First-principles data

## orthorhombic Ca2TiSnO6 (Pmm2)
SevenNet-l3i5 (machine-learned potential) results
volume: 13.0 Å³ per atom

## tetragonal Y3InN4 (I4/mmm)
MACE-MPA-0 (machine-learned potential) results
volume: 14.4 Å³ per atom

## hexagonal AsTe (P63/mmc), started as wurtzite
PBEsol results
volume: 30.7 Å³ per atom

## monoclinic ordered Sn0.5Ge0.5Se0.25Te0.75 (Cm), +0.75% uniaxial strain along [001]
PBE results
volume: 29.7 Å³ per atom

## orthorhombic Cu3VSe2S2 (Cmm2)
PET-OMAD-S+D3(BJ) (machine-learned potential) results
volume: 18.7 Å³ per atom

## cubic MgTm4Fe (F-43m)
PBE results
volume: 24.9 Å³ per atom

## Cu12Sn3Sb (Pmm2), -0.75% biaxial strain in the (001) plane
PBE results
volume: 14.7 Å³ per atom

## In2NAs (P3m1), +1.5% biaxial strain in the (0001) plane
PET-OMat-S (machine-learned potential) results
volume: 22.7 Å³ per atom

## B2AlSb3 (Imm2)
PBEsol results
volume: 21.3 Å³ per atom

## trigonal Ta2NbCrN4 (P3m1), +3.6% biaxial strain in the (0001) plane
AM05 results
remark: doubtful
volume: 12.4 Å³ per atom

## GaAlO3 (Cm), +2% biaxial strain in the (100) plane
PBEsol results
volume: 10.2 Å³ per atom

## trigonal SbTaAs2Cl2 (P3m1), at 2 GPa
PBE+D3(BJ) results
volume: 21.5 Å³ per atom

## tetragonal TiHfCN (P4/mmm)
MACE-MPA-0 (machine-learned potential) results
volume: 11.1 Å³ per atom

## hexagonal GaBP2 (P-6m2)
LDA results
volume: 19.4 Å³ per atom

## cubic K2GeBr6 (Fm-3m)
PET-OMat-S (machine-learned potential) results
volume: 33.5 Å³ per atom

## monoclinic Ga3TeSe2 (Cm)
PBE+D3(BJ) results
volume: 26.3 Å³ per atom

## trigonal HfZrTiN3 (P3m1)
PET-OMAD-S (machine-learned potential) results
volume: 10.8 Å³ per atom

## NiGe (F-43m)
PBE results
volume: 18.9 Å³ per atom
observed: NiGe (Pnma): volume = 13.40 Å³/atom (diffraction)

## Zr5TaC4 (P3m1), at 4.5 GPa
r2SCAN results
volume: 15.0 Å³ per atom

## monoclinic Sc2YLuO6 (Pm)
PBE results
remark: doubtful
volume: 13.5 Å³ per atom

## monoclinic HfRuN (Pm)
r2SCAN results
volume: 13.3 Å³ per atom

## trigonal ordered ZnS0.5Te0.5 (P3m1), P3m1 order with 12% unlike pairs
Stillinger-Weber (force field) results
volume: 24.0 Å³ per atom

## cubic Sc3BSn (Pm-3m)
PET-OMat-S (machine-learned potential) results
volume: 20.2 Å³ per atom
observed: volume = 19.10 Å³/atom (diffraction)

## orthorhombic Ba2SnTiO6 (Amm2)
LDA results
volume: 13.2 Å³ per atom